Calculations on monoclinic IrSnTe (P2₁/c, No. 14) ((001) biaxial strain, ε = -4.5%) with PET-OMat-S (machine-learned potential) yield a volume per atom of 21.9 Å3/atom.
With HSE12, we obtain for La3AuCu2 (P4/mmm) a volume per atom of 25.9 Å3/atom.
With BLYP, we obtain for orthorhombic Cu₂RhAl₃ (Cmmm, No. 65) a volume per atom of 14.0 Å3/atom.
Calculations on TiAl3 (Pmmm) with DFT (PBEsol) yield a volume per atom of 16.0 Å3/atom.
Calculations on orthorhombic SiSSe (Ima2, No. 46) (under 8 GPa pressure) with DFT-LDA yield a volume per atom of 19.2 Å3/atom.
With r²SCAN+SOC, we obtain for tetragonal ordered ZrTiAs₀.₅Sb₀.₅ (I4mm, No. 107) a volume per atom of 19.1 Å3/atom.
Calculations on Cs2MoF5 (P4/mmm) with HSE06 hybrid DFT (remark: not the ground state) yield a volume per atom of 23.8 Å3/atom.
With BLYP, we obtain for orthorhombic Sc₃Zr (Cmmm, No. 65) a volume per atom of 24.4 Å3/atom.
Calculations on tetragonal PtCo₂Si₂ (P4/mbm, No. 127) with DFT (PBEsol) yield a volume per atom of 11.6 Å3/atom.
Calculations on hexagonal Sr₃GaPO₃ (P6₃/mmc, No. 194) with SevenNet-0 (machine-learned potential) yield a volume per atom of 22.6 Å3/atom.
Calculations on monoclinic BaZnH₂O₂At₂ (Cm, No. 8) with HSE06 hybrid DFT yield a volume per atom of 24.4 Å3/atom.
Calculations on rhombohedral NaNiCl₃ (R-3, No. 148) with HISS yield a volume per atom of 21.4 Å3/atom.
With DFT (PBEsol), we obtain for Ruddlesden-Popper Ba₂PbO₄ (I4/mmm, No. 139) a volume per atom of 17.5 Å3/atom. Experimentally, it has a volume of 17.53 Å³/atom (diffraction).
Calculations on monoclinic BaYAg₄ (C2/m, No. 12) with r2SCAN meta-GGA yield a volume per atom of 25.7 Å3/atom.
Calculations on trigonal Pb₂GeSe₂Te (P3m1, No. 156) with DFT-LDA yield a volume per atom of 26.9 Å3/atom.
With r2SCAN meta-GGA, we obtain for tetragonal KAlSiO₄ (I-4, No. 82) a volume per atom of 15.4 Å3/atom. When KAlSiO4 (P63) is measured, the volume is 14.32 Å³/atom (diffraction).
Calculations on rhombohedral Ga₂Al₃PBi₄ (R3m, No. 160) with DFT-LDA yield a volume per atom of 28.9 Å3/atom.
With DFT-LDA, we obtain for tetragonal NaLi₂SeCl (I4mm, No. 107) a volume per atom of 20.5 Å3/atom.
With DFT (PBEsol), we obtain for tetragonal ordered HgSn₀.₅Ge₀.₅P₂ (I-4, No. 82) a volume per atom of 23.5 Å3/atom.
With PET-OMat-S (machine-learned potential), we obtain for orthorhombic ordered Sc₀.₂₅Ga₀.₂₅Al₀.₅N (Pmm2, No. 25) ((001) biaxial strain, ε = +4.5%) a volume per atom of 12.2 Å3/atom.
With SCAN, we obtain for KLiSe (P4/nmm) a volume per atom of 24.2 Å3/atom. Measurements on it find a volume of 24.62 Å³/atom (diffraction).
With PBEsol+D3, we obtain for trigonal ordered Mg₀.₅Cd₀.₅S₀.₅Se₀.₅ (P3m1, No. 156) ((0001) biaxial strain, ε = -1%) a volume per atom of 24.5 Å3/atom.
Calculations on orthorhombic TaNb₂Mo₃ (Amm2, No. 38) with r2SCAN meta-GGA yield a volume per atom of 16.7 Å3/atom.
With DFT (PBEsol), we obtain for tetragonal InSn (P4/mmm, No. 123) a volume per atom of 26.1 Å3/atom.